Computed values

Q: What does DFT (r2SCAN) give for MAX-phase V2GaN?
A: The largest atomic moment is 0.81 μB, the magnetisation is 0.00 T, the size of the spin polarisation at Fermi level is 0.00 % and the lead of parallel spins over the best other order is -10 meV per magnetic atom.

Task: estimate the r²SCAN+rVV10 result for NbSeS (P-3m1) (remark: the magnetic order is undecided).
Answer: largest atomic moment 0.45 μB, magnetisation 0.15 T, size of the spin polarisation at Fermi level 65 % and lead of parallel spins over the best other order 1 meV per magnetic atom

Task: estimate the r²SCANh result for Ba2Mo3O10 (C2/m).
Answer: largest atomic moment 0.24 μB and magnetisation 0.00 T

Q: What does r²SCAN+U give for CaMnSnO4 (Pnma)?
A: The largest atomic moment is 4.18 μB, the magnetisation is 0.00 T and the lead of parallel spins over the best other order is -25 meV per magnetic atom.

Q: What does r²SCAN+U give for TiV3O9 (C2/m) (remark: the magnetic order is undecided)?
A: The largest atomic moment is 0.70 μB, the magnetisation is 0.08 T and the lead of parallel spins over the best other order is 0.0 meV per magnetic atom.

Q: What does DFT (r2SCAN) give for Zr5CoSb3 (P63/mcm)?
A: The largest atomic moment is 1.37 μB, the magnetisation is 0.00 T, the size of the spin polarisation at Fermi level is 0.00 % and the lead of parallel spins over the best other order is -7 meV per magnetic atom.

Task: estimate the r²SCAN+U result for spinel CoFe2O4 (Fd-3m).
Answer: largest atomic moment 4.00 μB, magnetisation 1.08 T and lead of parallel spins over the best other order -93 meV per magnetic atom
When it is measured, the saturation magnetisation is 0.493 T (spinel).

Task: estimate the DFT (r2SCAN) result for Y5N4 (P-3m1) (remark: the magnetic order is undecided).
Answer: largest atomic moment 0.07 μB, magnetisation 0.05 T and size of the spin polarisation at Fermi level 35 %

Q: What does r²SCAN+U give for CuFeO3 (Pnma)?
A: The largest atomic moment is 3.69 μB, the magnetisation is 0.00 T and the lead of parallel spins over the best other order is -118 meV per magnetic atom.

Task: estimate the DFT (r2SCAN) result for Heusler Co2TiAl.
Answer: largest atomic moment 1.11 μB, magnetisation 0.00 T, size of the spin polarisation at Fermi level 0.00 % and lead of parallel spins over the best other order -23 meV per magnetic atom
As measured, Co2TiAl (Fm-3m) has an ordered moment of 0.35 μB (for Co) and a saturation moment per atom of 0.185 μB.

Q: What does DFT (r2SCAN) give for Ti3Pt (Pm-3n) (remark: the magnetic order is undecided)?
A: The largest atomic moment is 0.42 μB, the magnetisation is 0.09 T, the size of the spin polarisation at Fermi level is 3 % and the lead of parallel spins over the best other order is -8 meV per magnetic atom.

Q: What does DFT (r2SCAN) give for ScCo3C (Pm-3m)?
A: The largest atomic moment is 1.25 μB, the magnetisation is 0.67 T, the size of the spin polarisation at Fermi level is 28 % and the lead of parallel spins over the best other order is 23 meV per magnetic atom.

Task: estimate the DFT (r2SCAN) result for FeCo3B4 (Pm) (remark: the magnetic order is undecided).
Answer: largest atomic moment 1.67 μB, magnetisation 0.20 T, size of the spin polarisation at Fermi level 52 % and lead of parallel spins over the best other order 1 meV per magnetic atom

Task: estimate the DFT (r2SCAN) result for Sc5Ge2 (C2/c) (remark: the magnetic order is undecided).
Answer: largest atomic moment 0.30 μB, magnetisation 0.00 T, size of the spin polarisation at Fermi level 0.00 % and lead of parallel spins over the best other order -3 meV per magnetic atom

Task: estimate the DFT (r2SCAN) result for MgZr2Cd (P4mm) (remark: the magnetic order is undecided).
Answer: largest atomic moment 0.05 μB, magnetisation 0.02 T, size of the spin polarisation at Fermi level 2 % and lead of parallel spins over the best other order 0.0 meV per magnetic atom

Task: estimate the r²SCAN+U result for CuCrTeO6 (Pnn2).
Answer: largest atomic moment 2.27 μB, magnetisation 0.13 T and size of the spin polarisation at Fermi level 100 %

Task: estimate the r²SCAN+U result for LaBi3Ni4O12 (P1).
Answer: largest atomic moment 1.66 μB, magnetisation 0.00 T and lead of parallel spins over the best other order -66 meV per magnetic atom

Task: estimate the r²SCAN+U result for BaMnP2O7 (P-1).
Answer: largest atomic moment 4.19 μB, magnetisation 0.00 T and lead of parallel spins over the best other order -3 meV per magnetic atom

Q: What does DFT (r2SCAN) give for hexagonal Sc3In (P63/mmc)?
A: The largest atomic moment is 0.46 μB, the magnetisation is 0.24 T, the size of the spin polarisation at Fermi level is 80 % and the lead of parallel spins over the best other order is 12 meV per magnetic atom.
In experiments on Sc3In (P63/mmc), the ordered moment is 0.051 μB (for Sc, magnetisation) and the saturation moment per atom is 0.038 μB (approximate).

Q: What does DFT (r2SCAN) give for Th6Mn23 (Fm-3m)?
A: The largest atomic moment is 3.82 μB, the magnetisation is 0.65 T, the size of the spin polarisation at Fermi level is 2 % and the lead of parallel spins over the best other order is -238 meV per magnetic atom.

Task: estimate the r²SCAN+U result for AgCu6VMo5O24 (P1) (remark: the magnetic order is undecided).
Answer: largest atomic moment 0.70 μB, magnetisation 0.00 T and lead of parallel spins over the best other order -2 meV per magnetic atom

Task: estimate the r²SCAN+U result for delafossite CuCrO2.
Answer: largest atomic moment 2.44 μB, magnetisation 0.00 T and lead of parallel spins over the best other order -4 meV per magnetic atom
In experiments on it, the ordered moment is 2.8 μB (for Cr, give or take 0.2, the largest moment of an elliptical helix, at 5 K, by neutron diffraction, on a single crystal).

Task: estimate the DFT (r2SCAN) result for Co4Pd3 (I4/mmm).
Answer: largest atomic moment 2.10 μB, magnetisation 1.14 T, size of the spin polarisation at Fermi level 62 % and lead of parallel spins over the best other order 10 meV per magnetic atom

Task: estimate the DFT (r2SCAN) result for λ-MoFe2.
Answer: largest atomic moment 2.72 μB, magnetisation 1.60 T, size of the spin polarisation at Fermi level 0.00 % and lead of parallel spins over the best other order 23 meV per magnetic atom